Compound & Space group & System & observed & Method & Remark & Result \\
\hline
L12 Fe$_{3}$Ge & - & biaxially strained by +3% in the (001) plane, cell otherwise fixed & unstrained Fe3Ge (Pm-3m): ordered moment 2.2 μB (for Fe, by magnetisation measurements) & DFT-PBEsol & - & density of states within about 0.2 eV of the Fermi level 0.838 states/eV per atom; mean Fermi velocity 2.445 10⁵ m/s; spin polarisation near the Fermi level -52.49 %; largest spin moment on one atom 2.243 μB; energy relative to the unstrained cell 26.10 meV/atom; mean in-plane stress, positive in tension 11.19 GPa \\
Pb$_{4}$Cd$_{2}$Te$_{5}$Se & C2/m & (001)-plane biaxial strain: -3% & - & PBE0 & - & energy relative to the unstrained cell 11.98 meV/atom; mean in-plane stress, positive in tension -2.082 GPa \\
Y$_{3}$CuSe$_{6}$ & P-1 & uniaxial [001] strain of +2% & - & HISS & doubtful & calculated smallest direct gap 0.669 eV \\
Hf$_{2}$ZrSiO$_{8}$ & P-42m & using the Hf$_{2}$ZrTiO$_{8}$ cell parameters & - & DFT (LDA) & - & mean electron mass 2.27 electron masses \\
Cs$_{2}$TaOBr$_{5}$ & I4mm & under 4.5 GPa pressure & - & DFT-HSE06 & - & calculated smallest direct gap 2.771 eV \\
HgZn$_{4}$S$_{3}$Se$_{2}$ & Imm2 & - & - & DFT-HSE06 & - & volume 22 Å³ per atom \\
BiCrCl$_{6}$ & C2 & - & - & LAK & - & hole mass (harmonic mean over directions) 2.562 m_e; largest spin moment on one atom 2.922 μB \\
Ba2BiI & P4/mmm & - & - & DFT-PBEsol & - & lowest optical phonon at the zone centre (negative if imaginary) 31.10 cm⁻¹ \\